{"compound": "RuCo3NiSi10", "space_group": "Cm", "system": "under an applied pressure of 12 GPa", "method": "r2SCAN", "lattice constant a [Å]": 12.38, "lattice constant b [Å]": 3.695, "lattice constant c [Å]": 9.180, "density [g/cm³]": 5.542, "mean distance to the nearest neighbour [Å]": 2.262, "shortest distance from Si to its first shell of neighbours [Å]": 2.237}
{"compound": "InGaTe2", "space_group": "I222", "system": "-3% (001) biaxial strain", "method": "PBE", "lattice constant a [Å]": 6.796, "lattice constant b [Å]": 8.146, "density [g/cm³]": 6.025, "mean distance to the nearest neighbour [Å]": 2.876, "shortest distance from Te to its first shell of neighbours [Å]": 2.679, "longest distance from Te to its first shell of neighbours [Å]": 2.835}
{"compound": "layered perovskite Sr2MoO4", "system": "uniaxial strain ε = -1.2% along [110]", "method": "PBEsol", "lattice constant a [Å]": 3.864, "lattice constant c [Å]": 12.83, "density [g/cm³]": 5.812, "mean distance to the nearest neighbour [Å]": 2.114, "shortest distance from Mo to its first shell of neighbours [Å]": 1.932, "longest distance from Mo to its first shell of neighbours [Å]": 2.100, "measured": "unstrained Sr2MoO4 (K2MgF4 type, I4/mmm): a = 3.92, c = 12.84 Å"}
{"compound": "InGa4N5", "space_group": "R3m", "system": "+3% (0001) biaxial strain", "method": "LDA", "lattice constant a [Å]": 3.313, "lattice constant c [Å]": 39.14, "density [g/cm³]": 6.208, "mean distance to the nearest neighbour [Å]": 1.950, "shortest distance from In to its first shell of neighbours [Å]": 2.084, "longest distance from In to its first shell of neighbours [Å]": 2.156}
{"compound": "SrCu2O3", "space_group": "Cmmm", "system": "under an applied pressure of 3 GPa", "method": "r2SCAN", "lattice constant a [Å]": 3.905, "lattice constant b [Å]": 11.44, "lattice constant c [Å]": 3.433, "density [g/cm³]": 5.689, "mean distance to the nearest neighbour [Å]": 2.003, "shortest distance from Sr to its first shell of neighbours [Å]": 2.598, "measured": "SrCu2O3 (Cmmm): a = 3.931, b = 11.563, c = 3.493 Å (powder, diffraction, on the paper's own axes)"}
{"compound": "ErNdFe17", "space_group": "R3m", "method": "PBE", "lattice constant a [Å]": 8.477, "lattice constant c [Å]": 12.45}
{"compound": "Hf4Zr3Sn", "space_group": "Pmm2", "system": "uniaxial strain ε = -1.5% along [010]", "method": "PBEsol", "lattice constant a [Å]": 3.212, "lattice constant b [Å]": 9.916, "lattice constant c [Å]": 5.433, "density [g/cm³]": 10.62, "mean distance to the nearest neighbour [Å]": 3.056, "shortest distance from Hf to its first shell of neighbours [Å]": 3.026}
{"compound": "PdCo", "space_group": "P-3m1", "system": "-2% (0001) biaxial strain", "method": "PBE", "remark": "not the ground state", "lattice constant a [Å]": 2.635, "lattice constant c [Å]": 8.652, "density [g/cm³]": 10.56, "mean distance to the nearest neighbour [Å]": 2.530, "shortest distance from Pd to its first shell of neighbours [Å]": 2.635, "longest distance from Pd to its first shell of neighbours [Å]": 2.882}
{"compound": "Hf3ZrS5Se3", "space_group": "Cm", "system": "+1% (100) biaxial strain", "method": "r2SCAN+D3(BJ)", "lattice constant a [Å]": 24.84, "lattice constant b [Å]": 3.721, "lattice constant c [Å]": 6.439, "density [g/cm³]": 5.905, "mean distance to the nearest neighbour [Å]": 2.581, "shortest distance from Zr to its first shell of neighbours [Å]": 2.563}
{"compound": "InGaSe2", "system": "sheet", "method": "PBEsol", "lattice constant a [Å]": 3.862, "mean distance to the nearest neighbour [Å]": 2.553, "height between the outermost atoms [Å]": 5.087}
{"compound": "IrSn4", "space_group": "Ccce", "method": "PBEsol", "lattice constant a [Å]": 6.364, "lattice constant b [Å]": 11.31, "lattice constant c [Å]": 6.325, "density [g/cm³]": 9.736, "mean distance to the nearest neighbour [Å]": 2.746}
{"compound": "HfZrCl8", "space_group": "P-1", "system": "-3.6% (100) biaxial strain", "method": "PBE+D3(BJ)", "lattice constant a [Å]": 6.553, "lattice constant b [Å]": 7.130, "lattice constant c [Å]": 11.54, "density [g/cm³]": 3.447, "mean distance to the nearest neighbour [Å]": 2.385, "shortest distance from Cl to its first shell of neighbours [Å]": 2.307}